As5 Sr2 Y5 in I4/mmm, tetragonal was studied in r2SCAN meta-GGA, where its magnetization M equals 0.0 Bohr magnetons per atom.

Experimentally, NbC (Fm-3m) has a zone-centre TO phonon of 17 THz (zone-centre optical mode, TO and LO not distinguished). Within PBEsol, harmonic, rock-salt NbC in Fm-3m is found to have a lowest Γ-point optical phonon frequency (PBEsol, negative if imaginary) of 542 cm⁻¹, a PBEsol wavenumber of the highest mode at q = 0 with no LO-TO correction of 542 cm⁻¹, a PBEsol frequency of the softest cell-doubling mode (negative values denote imaginary modes) of 115 cm⁻¹, a largest imaginary phonon frequency from PBEsol (shown as negative, 0 if none) of 0 cm⁻¹, an ω_max (PBEsol phonons) of 658 cm⁻¹ and an average phonon wavenumber in GGA-PBEsol of 388 cm⁻¹.

Within HSE06 hybrid DFT, berlinite (AlPO4) in P3_121, trigonal is found to have a calculated minimum vertical gap between the valence and conduction bands of 7.81 eV.

Hf1 Mo1 Re1 in Imma, orthorhombic was studied in isotropic Eliashberg theory in PBEsol, where its isotropic Eliashberg Tc equals 4.1 K.

Au1 Cl4 Tl1 in C2/c, monoclinic was studied in r2SCAN meta-GGA, where its maximum eigenvalue of the hole effective-mass tensor equals 3.60 m0, its splitting between the top two valence bands at the VBM equals 0.42 eV, its minimum interband spacing to the next-higher band over near-edge electron states equals 0.00 eV, its smallest energy separation to the next band among states near the valence band maximum equals 0.00 eV and its limited m*_DOS for electrons (r2SCAN) equals 2.52 m0.

Within HSE06 hybrid DFT, Sr2SnGeO6 in I4/m is found to have a magnetization M of 0.0 Bohr magnetons per atom.

TlSe-type KInS2 in I4/mcm, tetragonal was studied in r2SCAN meta-GGA, where its r2SCAN product of volumetric thermal expansion coefficient and isothermal bulk modulus at 300 K equals 1.87 MPa/K and its minimum axial CTE at 300 K (r2SCAN) equals 10.5 10⁻⁶/K.

O10 Si4 Th1 in P4/ncc, tetragonal was studied in r2SCAN meta-GGA (remark: without LO-TO splitting), where its maximum zone-center phonon frequency (no LO-TO splitting) equals 1299 cm⁻¹.

Ni2 Si2 Y1 in I4/mmm, tetragonal was studied in r²SCAN, from the Fermi surface, where its ⟨ωp⟩ equals 5.07 eV.

Be1 Si1 Y1 in P6_3/mmc, hexagonal was studied in isotropic Eliashberg theory in PBEsol, where its isotropic Eliashberg Tc equals 0.0 K.

Li3InTe2I2 in R-3m was studied in r²SCAN+rVV10, where its mean atomic volume equals 27 Å^3/atom.

Ge2 Pb1 Sn1 Te4 in R3m, rhombohedral (temperature: 300) was studied in PET-OMAD, anharmonic (SCPH) (on a structure that the potential relaxed and DFT didn't), where its lowest static phonon frequency in the supercell at 300 K (SCPH, machine-learned potential) equals 25 cm⁻¹, its SCPH static frequency of the lowest cell-doubling phonon at 300 K with an MLIP equals 25 cm⁻¹, its static ω(Γ) of the lowest optical mode, if IR-active, at T = 300 K (SCPH, MLIP) equals 35 cm⁻¹, its σ^A(300 K) from SCPH using an ML potential equals 0.42, its vibrational free energy F_vib at T = 300 K (SCPH, ML potential) equals -74.9 meV per atom and its minimum T with no imaginary phonon modes (SCPH + MLIP) equals 0.0 K.

Within r2SCAN meta-GGA, Cl1 Cs2 F5 Pb2 in P4mm, tetragonal is found to have a ΔHf of -2.6 eV atom⁻¹.

Within r2SCAN meta-GGA, alpha-AlF3 is found to have a magnetization M of 0.0 Bohr magnetons per atom.

Within r²SCAN+rVV10, Ag1 Sn1 Sr1 in P6_3/mmc, hexagonal is found to have a mean atomic volume of 28 Å^3/atom.

Within HSE06 hybrid DFT, BaBiCuS3 in Cmcm is found to have a calculated minimum vertical gap between the valence and conduction bands of 2.26 eV.

Within r2SCAN meta-GGA, Pt1 Sc2 in Pnma, orthorhombic is found to have a photon-energy span of the hyperbolic band of 0.00 eV, a CIELAB chroma C*ab of 12, a L* colour parameter of 75, an a* of 1, a b* value of 12 and a minimum plasma frequency over polarization directions of 1.64 eV.

Within r²SCAN, of the electrons alone, at long wavelengths, Cl1 O4 Ta1 in P2_1, monoclinic is found to have a linear birefringence of 0.346 and an index of refraction (n) of 2.063.

Be2 F8 Hf1 in I-4, tetragonal was studied in DD-r²SCANH with spin-orbit coupling, where its difference between the lowest direct and fundamental band gaps (E_dir − Eg) in DD-r2SCANH equals 0.10 eV.

Within r2SCAN meta-GGA, F4 Lu1 Na1 in I4_1/amd, tetragonal is found to have a density of 6.05 g/cc, a ΔE vs. competing phases of 18 meV per atom and an atomization energy per atom of 5.42 eV atom⁻¹.

Tc2 Ti1 W1 in Fm-3m, cubic was studied in r2SCAN meta-GGA, where its bulk resistivity at room temperature equals 8 micro-ohm cm.

Al1 Re1 Si5 W2 in I4mm, tetragonal was studied in DFT-LDA, where its TDDFT absorption depth at 30.4 nm equals 37.4 nm, its TDDFT absorption depth at 58.4 nm equals 13.8 nm, its reflectance at a wavelength of 30.4 nm from time-dependent density functional theory equals 0.17 % and its reflectance at a wavelength of 58.4 nm from time-dependent density functional theory equals 42.5 %.

Within r2SCAN meta-GGA, Hg1 O8 Te1 V2 in P-4, tetragonal is found to have a ΔHf of -1.7 eV atom⁻¹.

YbRhH3 in Pm-3m was studied in the Hubbard-I limit (on PBEsol, with multiplets scaled to measurement), where its f-ion oxidation state (Hubbard-I) equals 2.